First-principles data

B2MgO6Sr2 (C2/m, no. 12) by r²SCAN+U ΔSCF, scaled to measurement -> estimated energy of Ce³⁺'s lowest 4f-5d absorption 3.52 eV
barium silicofluoride (BaSiF6) (R-3m, no. 166) by PBEsol ΔSCF, scaled to measurement -> estimated energy of Ce³⁺'s lowest 4f-5d absorption 5.62 eV